Q: What does PBE give for SrY2Si2 [P4mm] (+1% uniaxial strain along [001]) (remark: doubtful: the gap is so narrow that the bands may be crossed or inverted)?
A: The calculated minimum direct band gap is 0.499 eV.

Task: estimate the HSE06 result for α-germanium monoselenide.
Answer: calculated minimum direct band gap 1.440 eV
Experimentally, it has a smallest direct gap of 1.15 eV (single crystal, room-temperature absorption).

Q: What does PBE give for SnGeO4 [Cmmm]?
A: The calculated minimum direct band gap is 0.961 eV.

Task: estimate the PBE result for YLuO3 [P6_3/mmc, #194].
Answer: calculated minimum direct band gap 3.042 eV